- orthorhombic MoW2O9 (Cmmm): MACE-MPA-0 (machine-learned potential) lowest ω_opt(Γ) (< 0 if imaginary) -209.5 1/cm
- hexagonal perovskite rubidium nickel trichloride, -2.25% equibiaxial strain in (0001): rev-vdW-DF2+U (remark: doubtful) electron band mass 5.43 m_e
- trigonal Zn2Mg2S3Se (P3m1), ε_biax = +1.6% in the (0001) plane, all other strains zero: SevenNet-l3i5+D3(BJ) (machine-learned potential) strain energy 4.927 meV atom⁻¹, avg. in-plane stress (+ = tension) 2.193 GPa
- rhombohedral indium gallium zinc oxide (R3m), -1% [11-20] uniaxial strain: PET-OMat-S (machine-learned potential) volume per atom 12 Å3/atom
- rhombohedral ordered Ge2.5Si0.5N4 (R-3m): HSE06@PBE calculated energy band gap 3.3 eV
- monoclinic ordered Al0.25Ga0.75N (Cm), +4.5% shear deformation between [001] and [010]: DFT-LDA calculated energy band gap 2.5 eV; vs measured: Al0.25Ga0.75N (alloy, amorphous): optical gap 4.1 eV (film, from transmission cutoff near 300 nm, UV-visible transmission)
- hexagonal V2ThH2 (P6/mmm), in the ThCu2H2 lattice: DFT (PBEsol) electronic density of states near the Fermi level (within about 0.2 eV) 0.953 states/eV per atom
- tetragonal MgGeO2 (P4mm), under 1.5 GPa: rev-vdW-DF2 electron band mass 0.75 m_e
- Zr3N (R-3c): PBE+rVV10L total density of states (TDOS) at EF 0.822 states/eV per atom
- tetragonal Sc2PBr (P4/mmm), under 4 GPa: rSCAN calculated energy band gap 0.0 eV
- IrO2 (P42/mnm), -2% biaxial strain in the (110) plane: DFT (r2SCAN) unit-cell parameter a 4.489 Å, length of lattice vector c 3.115 Å, ρ 11.87 g cm⁻³, nearest-neighbor distance averaged over all atoms 1.948 Å, smallest first-neighbour distance of iridium 1.923 Å, first-shell Ir bond distance (max.) 1.995 Å; vs measured: unstrained IrO2 (C4 (rutile) type, P42/mnm): a = 4.5, c = 3.15 Å; unstrained IrO2 (tetragonal, P42/mnm): density 11.66 g/cm³
- trigonal Ga3InSe2S2 (P3m1), +2.4% equibiaxial strain in (10-10): MACE-MPA-0+D3(BJ) (machine-learned potential) volume per atom 26 Å3/atom
- rhombohedral ZrAl2SrO6 (R32), under 16 GPa: DFT (PBE) calculated minimum direct band gap 3.701 eV
- Mg2Ag3In3 (P-6m2), +1.2% biaxial strain in the (0001) plane: DFT (PBE) unit-cell parameter a 6.431 Å, length of lattice vector c 4.716 Å, ρ 7.045 g cm⁻³, nearest-neighbor distance averaged over all atoms 2.985 Å, smallest first-neighbour distance of magnesium 2.951 Å, first-shell Mg bond distance (max.) 3.216 Å
- tetragonal MnVC (I-4m2): PET-OMat-S (machine-learned potential) bulk modulus 125 GPa
- Cd3ZnTe4 (P3m1): PET-OMat-S (machine-learned potential) volume per atom 35 Å3/atom
- rhombohedral thallium gallium ditelluride (R-3m): PET-OMat-S (machine-learned potential) bulk modulus 30 GPa
- Li2TiO3 (C2/c), -0.8% biaxial strain in the (001) plane: rigid-ion Morse (force field) strain energy 0.984 meV atom⁻¹, avg. in-plane stress (+ = tension) -2.241 GPa
- tetragonal NbScCa2O6 (P4/mmm): MACE-MPA-0 (machine-learned potential) (remark: without LO-TO splitting) top zone-centre optical mode 800 1/cm
- hexagonal ordered InSe0.5S0.5 (P-6m2): DFT-LDA harmonic mean of the directional hole effective masses 0.149 m_e
- trigonal ordered WSe0.5Te1.5 (P3m1), -1.5% [1-100] uniaxial strain: rev-vdW-DF2 volume per atom 24 Å3/atom
- Pb2HgSeTe2 (P3m1): rSCAN calculated minimum direct band gap 0.885 eV
- rhombohedral zinc germanium dinitride (R3m), under 10 GPa: PBE+D3(BJ) volume per atom 11 Å3/atom; vs measured: ZnGeN2 (Pna21) at ambient pressure: volume 11.40 Å³/atom (diffraction)
- Sr2RuTiO6 (P4/mmm), +0.8% biaxial strain in the (001) plane: DFT-LDA (remark: doubtful) net magnetic moment μ 0.0 Bohr magnetons per atom